First-principles data

## diamond cubic silicon (Fd-3m, no. 227)
hybrid DFT (HSE06) results
calculated band gap: 1.17 eV
experimental value: band gap = 1.1 eV (bulk)

## Sr3Fe2O5Cl2 (I4/mmm, no. 139), Te-for-Cl substitution (TeCl), doped with 25% tellurium
DFT (PBEsol) results
remark: not the ground state
a-axis lattice constant: 3.888 Å
c: 24.81 Å
average distance from the dopant site to its 5 nearest neighbors: 3.169 Å
change in average atomic volume: 5.830 %

## zirconium nitride (P63/mmc, no. 194), (10-10) facet, 11.0 Å slab
revPBE results
vacuum work function: 3.33 eV
experimental value: ZrN (Fm-3m): work function = 3.9 eV

## scandium niobium boride ScNbB2 (Pmn21, no. 31)
DFT (PBE) results
volume: 12.2 Å³ per atom

## SnGeSSe3 (Cm, no. 8)
r2SCAN+D3(BJ) results
remark: doubtful: it includes the strain energy of another functional's geometry
formation energy: -0.33 eV per atom

## SnPbS2 (P4/mmm), (110) surface, 5.8 Å film
DFT (r2SCAN) results
remark: doubtful: it includes the strain energy of another functional's geometry
E_surf: 0.07 J/m^2

## L12 Cu3Pt
DFT (PBE) results
a-axis lattice constant: 3.735 Å
theoretical density: 12.29 g/cm^3
average nearest-neighbour interatomic distance: 2.641 Å
shortest interatomic contact: 2.641 Å
experimental value: a = 3.682 Å (ordered Cu3Au type)

## Li2TaNbO6 (R-3)
HSE06@PBE results
remark: doubtful: the cell's symmetry or starting geometry may have kept it from a lower structure
calculated minimum vertical band gap: 4.842 eV

## Nb2VCN2 (I4/mmm, no. 139), (001) facet, 20.0 Å slab
PET-OMat-S (machine-learned potential) results
E_surf: 0.26 J/m^2

## half-Heusler LuNiSb (F-43m), (110) surface, 6.6 Å film
DFT (PBEsol) results
E_surf: 1.53 J/m^2

## Pd-Ni compound PdNi (Pmmn, no. 59)
EAM (force field) results
lowest zone-centre optic mode frequency (negative when imaginary): 106.8 cm⁻¹

## TlGaPAs (R3m), (11-20) surface, 4.1 Å film
hybrid DFT (HSE06) results
IP: 5.55 eV

## SnPtSSe3 (Pm, no. 6)
r2SCAN+D3(BJ) results
a-axis lattice constant: 5.695 Å
b-axis length: 3.735 Å
c: 6.437 Å
β angle of the conventional unit cell: 91.47 degrees

## γ-TiCu (P4/nmm)
PET-MAD-S 1.6 (machine-learned potential) results
volume: 14.1 Å³ per atom
experimental value: volume = 14.22 Å³/atom (diffraction)

## Zn5SeTe4 (R3m)
DFT (r2SCAN) results
a-axis lattice constant: 4.265 Å
c: 52.15 Å
theoretical density: 5.556 g/cm^3
average nearest-neighbour interatomic distance: 2.586 Å
shortest interatomic contact: 2.457 Å

## NbSSe (R3m, no. 160), free-standing 2D crystal, number of layers: 4
DFT (PBE) results
electronic DOS in a window of about ±0.2 eV centered on the Fermi energy: 0.887 states/eV per atom

## WGeSi (Cm, no. 8), As-for-Si substitution (AsSi) (next to 5 Ge and 5 W), 1 in every 12 substituted
optB88-vdW results
electronic DOS in a window of about ±0.4 eV centered on the Fermi energy: 0.215 states/eV per atom

## Cd-Al compound CdAl2 (Immm, no. 71), (100) facet, 13.0 Å slab
DFT (PBE) results
remark: doubtful
electronic DOS in a window of about ±0.2 eV centered on the Fermi energy: 0.377 states/eV per atom

## LiAg2Ga (Fm-3m)
DFT (PBE) results
remark: doubtful: it includes the strain energy of another functional's geometry
formation energy: -0.22 eV per atom

## Hf-Sn compound HfSn (P213, no. 198), (001) facet, 5.6 Å slab
DFT (PBEsol) results
E_surf: 1.22 J/m^2

## LAO (I4/mcm, no. 140), (100) facet, 5.4 Å slab
DFT (LDA) results
IP: 5.99 eV

## platinum diselenide, neutral Se vacancy (VSe) in a sheet, 36-atom cell, Se-rich growth conditions
DFT (PBE) results
ΔE_f: 1.84 eV

## SnPtS3Se (Ima2, no. 46)
DFT (PBEsol) results
calculated largest gap near E_F: 0.390 eV
calculated HOMO-LUMO energy gap ΔE_HL: 0.390 eV

## B2CTe (R3m), sheet, 4 layers
rVV10 results
remark: doubtful
vacuum work function: 4.31 eV